DFT results

Ba2TaRuO6 (space group P4/mmm), -1% uniaxial strain along [100] | r²SCAN | mean atomic volume: 13.4 Å³/atom
2H-silicon carbide (space group P63mc), started as wurtzite | r²SCAN | mean atomic volume: 10.3 Å³/atom; vs measured: volume 10.34 Å³/atom (diffraction)
cubic K2SiF6 (space group Fm-3m) | GGA-PBE | ε_∞ (isotropic average): 1.853 | static refractive index n(0) averaged over directions: 1.361 | Δn (n_e − n_o): 0.000; vs measured: refractive index 1.34 (hieratite, at 589 nm)
LaCuOSe (space group P4/nmm), on the lattice of LaCuOS | HSE | calculated minimum vertical band gap: 2.616 eV; vs measured: unstrained LaCuOSe (ZrCuSiAs type, P4/nmm): band gap 2.8 eV
MgCdC12 (space group P6/mmm), at 20 GPa | GGA-PBEsol | calculated electronic band gap: 0.00 eV
Ge7Si (space group P3m1) | r²SCAN | calculated electronic band gap: 0.37 eV
ZrTi3Si3Ge (space group Pm), -4.5% biaxial strain in the (001) plane | GGA-PBEsol | lattice constant a: 4.863 Å | unit-cell edge length b: 3.476 Å | cell length c: 7.398 Å | crystallographic density D_x: 5.485 g/cc | mean nearest-neighbor separation: 2.445 Å | d_min(Zr–first shell): 2.550 Å
Ga3AlP4 (space group Pmm2) | GGA-PBEsol | lattice constant a: 3.852 Å | unit-cell edge length b: 7.707 Å | cell length c: 5.440 Å | crystallographic density D_x: 3.703 g/cc | mean nearest-neighbor separation: 2.356 Å | d_min(P–first shell): 2.354 Å
CuSnO2, freestanding sheet, -1% uniaxial strain along a shortest lattice vector | PBE+D3(BJ)+U (remark: doubtful) | WF: 5.30 eV
WMo2ReS8 (space group P3m1) | PBE+D3(BJ) | magnetization M: 0.03 μ_B/atom
marcasite-type ruthenium diarsenide, +1% biaxial strain in the (001) plane | SevenNet-l3i5+D3(BJ) (machine-learned potential) (remark: without LO-TO splitting) | highest optical phonon frequency at Γ: 298 1/cm
Cd2Mg6S7Se (space group Cm) | PET-OMAD-S (machine-learned potential) | mean atomic volume: 23.5 Å³/atom
lithium iridate (Li2IrO3) (space group C2/m), +3% uniaxial strain along [001], other dimensions held | HSE06@PBE (remark: doubtful: the step to a band edge, which was taken from another method's bands, may not hold here) | calculated electronic band gap: 1.68 eV
Al3NP2 (space group P3m1), -1.5% biaxial strain in the (0001) plane | B3LYP | calculated minimum vertical band gap: 1.337 eV
W2S3Se (space group Pmm2) | PBE+D3(BJ) | distance from Se to its farthest first-shell neighbor: 2.529 Å
K3TaNb2O9 (space group P4mm), +1% uniaxial strain along [110] | MACE-MPA-0 (machine-learned potential) | mean atomic volume: 13.5 Å³/atom
copper aluminum disulfide (CuAlS2) (space group R-3m) | PBE+D3(BJ) | static dielectric constant κ: 9.8; vs measured: CuAlS2 (I-42d): static permittivity 7.78 (average over crystal directions)
NaAuH2O2 (space group Pm), at 12 GPa | GGA-PBEsol (remark: doubtful: the cell's symmetry or starting geometry may have kept it from a lower structure) | D(E) averaged from about 0.2 eV below to about 0.2 eV above E_F: 0.089 states/eV per atom
TiTaNb3Ru5 (space group Pm) | GGA-PBE | D(E) averaged from about 0.2 eV below to about 0.2 eV above E_F: 0.543 states/eV per atom
Mg2Zn2TeSe3 (space group Fmm2) | GGA-PBE | conduction-band effective mass: 0.14 m0
V6AlIn (space group Pm-3) | SevenNet-l3i5 (machine-learned potential) | mean atomic volume: 14.9 Å³/atom
LaSiGeTaO8 (space group I-4m2), +1.5% biaxial strain in the (100) plane | AM05 (remark: doubtful) | orientationally averaged effective hole mass (harmonic average): 0.866 m0
Nb2S3Se (space group P-3m1) | r²SCAN (remark: doubtful: it includes the strain energy of another functional's geometry) | E_rel (reference: P-6m2 ordering, 15% unlike pairs): -4.718 meV/atom
Ba3Pb3P4S16 (space group C2/m) | GGA-PBEsol | crystallographic density D_x: 4.460 g/cc | mean nearest-neighbor separation: 2.270 Å | lattice constant a: 19.93 Å | unit-cell edge length b: 6.763 Å | cell length c: 10.99 Å | cell angle beta (conventional cell): 122.9 °